{"formula": "BiSbSe2Te", "sg": "R-3m", "xc": "PBE+D3(BJ)", "calculated VBM–CBM gap [eV]": 0.32, "measured": "BiSbSe2Te (phase not stated): band gap = 0.3 eV (single crystal, approximate, bulk gap of topological insulator)"}
{"formula": "Ba2ZrTiO6", "sg": "P4/mmm", "xc": "GW (G₀W₀@PBE)", "calculated VBM–CBM gap [eV]": 3.70, "measured": "Ba2ZrTiO6 (alloy, Pm-3m): band gap = 3.3 eV (diffuse reflectance)"}
{"formula": "CaMoO4", "case": "film with its surfaces parallel to the (001) planes, ~8 Å thick, outermost O replaced by S", "xc": "r²SCAN", "calculated VBM–CBM gap [eV]": 1.90}
{"formula": "zinc-blende GaBi", "sg": "F-43m", "xc": "r²SCAN+rVV10", "calculated VBM–CBM gap [eV]": 0.00}
{"formula": "TaNbO5", "sg": "P21/m", "case": "(010)-oriented surface, slab thickness = 7.7 Å", "xc": "PBEsol", "calculated VBM–CBM gap [eV]": 2.43}
{"formula": "tetragonal BiOCl", "sg": "P4/nmm", "case": "sheet, 1 layer", "xc": "PBE+D3(BJ)", "calculated VBM–CBM gap [eV]": 2.79, "measured": "bulk BiOCl (P4/nmm): band gap = 3.3 eV"}
{"formula": "rhombohedral Bi2Se3", "sg": "R-3m", "case": "sheet, 2 layers", "xc": "PBEsol+D3(BJ)", "calculated VBM–CBM gap [eV]": 0.47, "measured": "Bi2Se3 (tetradymite-type, 6 quintuple layers, R-3m): optical gap = 0.5 eV (few layers, film, 6 layers, optical absorption)"}
{"formula": "GaAlSb2", "sg": "R3m", "case": "(11-20)-oriented surface, slab thickness = 8.8 Å", "xc": "r²SCAN", "calculated VBM–CBM gap [eV]": 0.94}
{"formula": "Na3AlGeSe", "sg": "Ima2", "case": "(010) surface, 20.6 Å film", "xc": "RPBE+D3", "calculated VBM–CBM gap [eV]": 0.54}
{"formula": "α-LiFeO2-type LiInO2", "case": "(110)-oriented surface, slab thickness = 9.2 Å", "xc": "WC", "calculated VBM–CBM gap [eV]": 1.64, "measured": "bulk LiInO2 (tetragonal, I41/amd): band gap = 4.0 eV (powder, UV-vis diffuse reflectance)"}
{"formula": "Pb3C2Ge", "sg": "P3m1", "case": "(11-20)-oriented surface, slab thickness = 6.0 Å", "xc": "PBEsol", "calculated VBM–CBM gap [eV]": 0.00}
{"formula": "WMoO4Br4", "sg": "Pm", "xc": "HSE06@PBE", "calculated VBM–CBM gap [eV]": 2.14}
{"formula": "CsGaS2-mC16", "case": "(001)-oriented surface, slab thickness = 13.8 Å", "xc": "HSE06", "calculated VBM–CBM gap [eV]": 3.69}
{"formula": "GeSi2N4", "sg": "P21/m", "case": "(010) surface, 6.0 Å film", "xc": "HSE06@PBE", "calculated VBM–CBM gap [eV]": 2.79}
{"formula": "rock-salt ZnO", "sg": "Fm-3m", "case": "(110)-oriented surface, slab thickness = 9.0 Å", "xc": "PBEsol", "calculated VBM–CBM gap [eV]": 0.00, "measured": "bulk ZnO (phase not stated): band gap = 3.2 eV (probably optical gap)"}
{"formula": "AlCl3", "sg": "C2/m", "case": "ultrathin sheet, 2-layer slab", "xc": "HSE06@PBE", "calculated VBM–CBM gap [eV]": 6.88}
{"formula": "K2NiF6", "sg": "Fm-3m", "xc": "PBEsol", "calculated VBM–CBM gap [eV]": 1.69}
{"formula": "Sr2Br3I", "sg": "P-6m2", "xc": "HSE06@PBE", "calculated VBM–CBM gap [eV]": 4.02}
{"formula": "CaCdF4", "sg": "P4/mmm", "case": "(101)-oriented surface, slab thickness = 12.7 Å", "xc": "PBE0@PBE", "calculated VBM–CBM gap [eV]": 7.03}
{"formula": "Sn3S2Se4", "sg": "R3", "xc": "GLLB-SC", "calculated VBM–CBM gap [eV]": 1.69}
{"formula": "Sc2InN3", "sg": "I4/mmm", "case": "(110)-oriented surface, slab thickness = 9.1 Å", "xc": "PBEsol", "calculated VBM–CBM gap [eV]": 1.18}
{"formula": "MoSSe", "sg": "P63mc", "xc": "HSE06@PBE", "calculated VBM–CBM gap [eV]": 1.12, "measured": "MoSSe (P3m1): optical gap = 1.78 eV (film, 1 layer, 0 K, photoluminescence of the neutral exciton)"}
{"formula": "InGa5P3SbAs2", "sg": "Pm", "xc": "PBEsol", "calculated VBM–CBM gap [eV]": 0.22}
{"formula": "Ag5SbS4", "sg": "Cmc21", "xc": "HSE06+D3(BJ)-ATM", "calculated VBM–CBM gap [eV]": 1.57, "measured": "band gap = 1.62 eV (stephanite, powder, diffuse reflectance spectroscopy)"}
{"formula": "InSb", "sg": "Pmmn", "case": "(010)-oriented surface, slab thickness = 12.2 Å", "xc": "WC", "calculated VBM–CBM gap [eV]": 0.00, "measured": "bulk InSb (cubic, F-43m): band gap = 0.18 eV (300 K)"}
{"formula": "HfTiSn2S8", "sg": "C2/m", "xc": "LDA", "calculated VBM–CBM gap [eV]": 0.00}
{"formula": "TaGe2", "case": "film with its surfaces parallel to the (0001) planes, ~11 Å thick, outermost Ge replaced by Si", "xc": "PBE", "calculated VBM–CBM gap [eV]": 0.00}
{"formula": "GaAlN2", "sg": "P3m1", "case": "(11-20)-oriented surface, slab thickness = 4.7 Å", "xc": "HSE06@PBE", "calculated VBM–CBM gap [eV]": 2.84}
{"formula": "SnGe2SeTe2", "sg": "P3m1", "xc": "PBE0@PBE", "calculated VBM–CBM gap [eV]": 1.01}
{"formula": "B2 MgY", "case": "(110)-oriented surface, slab thickness = 8.1 Å", "xc": "PBE", "calculated VBM–CBM gap [eV]": 0.00}
{"formula": "InAl3P2Sb2", "sg": "Pmm2", "xc": "LDA", "calculated VBM–CBM gap [eV]": 0.46}
{"formula": "orthorhombic CaTiO3", "case": "(001)-oriented surface, slab thickness = 10.7 Å", "xc": "r²SCAN", "calculated VBM–CBM gap [eV]": 3.19, "measured": "bulk CaTiO3 (perovskite, Pnma): band gap = 3.49 eV (commercial sample)"}